DFT results

At the rMGGAC level, SrSnV₂O₈ (P3̄m1, No. 164) shows a calculated electronic band gap of 4.02 eV.

According to DFT (PBEsol), Sr₃PBr₃ (Pm3̄m, No. 221) has a directionally averaged hole effective mass (harmonic mean) of 0.370 m_e, a shear modulus (VRH average) of 21.17 GPa, a VRH-averaged elastic modulus E of 52.71 GPa, a C11 of 84.94 GPa and a C12 of 9.15 GPa.

At the DFT (r2SCAN) level, lithium tetraselenophosphate (Li₃PSe₄) (Pmn2₁, No. 31) (at 3 GPa) shows a static dielectric constant ε0 of 6.5.

At the EAM (force field) level, MoAu₆Al (P4/mmm, No. 123) (remark: not the ground state; without LO-TO splitting) shows a highest Γ-point phonon frequency of 202 cm^-1.

According to PET-MAD-S 1.6 (machine-learned potential), Ti₄InGeC₂ (P6̄m2, No. 187) has a lowest zone-center optical phonon frequency (negative if imaginary) of 77.82 cm^-1.

According to DFT (PBEsol), Cs₄BiAsSb₄ (Fmm2, No. 42) (on the lattice of Fr4BiAsSb4) has a calculated Eg^dir of 0.356 eV.

According to DFT (PBEsol), Y₂MoAl₃ (R3̄m, No. 166) has a room-temperature resistivity of 60.0 μΩ cm.

At the PBEsol+DMFT level, AgMnInTe₃ (P1, No. 1) (+3% biaxial strain in the (100) plane) shows a maximum long-time d-shell magnetic moment in the paramagnetic phase of 4.811 Bohr magnetons and a largest instantaneous d-electron local moment of 4.832 Bohr magnetons.

At the PET-MAD-S 1.6 (machine-learned potential) level, B₅P₂As₂Sb (R3m, No. 160) shows a lowest zone-center optical phonon frequency (negative if imaginary) of 85.54 cm^-1, a directionally averaged lattice thermal conductivity κL at 300 K of 188.8 W/(m·K), a κ_lat ⊥ c at 300 K of 244.9 W/(m·K), a c-axis component of the lattice thermal conductivity tensor at 300 K of 76.62 W/(m·K) and a direction-averaged lattice contribution to the thermal conductivity at 300 K with every element isotopically pure of 209.5 W/(m·K).

According to PBEsol+DMFT, Nb3C2 (P4/mbm) has a maximum long-time d-shell magnetic moment in the paramagnetic phase of 0.100 Bohr magnetons, a largest instantaneous d-electron local moment of 1.682 Bohr magnetons and a quasiparticle mass enhancement of 1.071.

At the PET-OMAD-S (machine-learned potential) level, Pt₁₀SnGe (P1̄, No. 2) shows a mean atomic volume of 15.4 Å³ per atom.

At the hybrid DFT (HSE06) level, Ga₅Al₃N₇Sb (P3m1, No. 156) shows a D(E) averaged from about 0.4 eV below to about 0.4 eV above EF of 0.057 states/eV per atom.

According to DFT (PBEsol), Sc₂HfAlN (P4/mmm, No. 123) has a D(E) averaged from about 0.2 eV below to about 0.2 eV above EF of 0.489 states/eV per atom, a shear modulus (VRH average) of 91.62 GPa, a VRH-averaged elastic modulus E of 223.3 GPa, a C11 of 253.1 GPa, a C12 of 47.86 GPa and a C13 of 72.84 GPa.

According to BEEF-vdW, Hg4ZnS4Te (Imm2) has a mean atomic volume of 28.1 Å³ per atom.

At the ωB97X level, AgAuAl₂O₄ (P6̄m2, No. 187) (+2% uniaxial strain along [0001]) shows a calculated electronic band gap of 6.25 eV.

At the DFT (PBEsol) level, Rb4HCl2Br (P2/m) (on the lattice of Cs4HCl2Br) (remark: without LO-TO splitting) shows a highest Γ-point phonon frequency of 337 cm^-1.

According to DFT (PBEsol), Mg3Zn4Te7 (R3m) has a θD from elastic constants of 198.9 K.

At the EAM (force field) level, Zr3Cu2 (I4/mmm) shows a mean atomic volume of 17.8 Å³ per atom.

According to DFT (LDA), Cr2Mn3Al (P4/mmm) (-1.5% biaxial strain in the (001) plane) has a D(E) averaged from about 0.2 eV below to about 0.2 eV above EF of 0.699 states/eV per atom, a ΔE vs. the undeformed cell of 8.791 meV/atom and an average in-plane stress (tensile positive) of -8.604 GPa.

In experiments on BN (P63/mmc), the volume is 9.04 Å³/atom (diffraction). According to DFT (LDA), h-BN (P63/mmc) has a mean atomic volume of 8.7 Å³ per atom.

According to DFT (PBEsol), LaYBi₂ (R3̄m, No. 166) (+1% biaxial strain in the (10-10) plane, other dimensions held) has a lowest zone-center optical phonon frequency (negative if imaginary) of 81.20 cm^-1.

At the HSEsol level, Au₃AsSe₄ (P4̄3m, No. 215) (on the lattice of Ag3AsSe4) shows a calculated electronic band gap of 0.00 eV.

As measured, Cu3N (Pm-3m) has a formation enthalpy of 17.78 kcal/mol (298 K). According to DFT (r2SCAN), cubic cuprous nitride has an E_form of 0.24 eV per atom.

According to DFT (PBEsol), Sc₄Au₃In (R3̄m, No. 166) (-1% biaxial strain in the (10-10) plane) has a mean atomic volume of 19.4 Å³ per atom.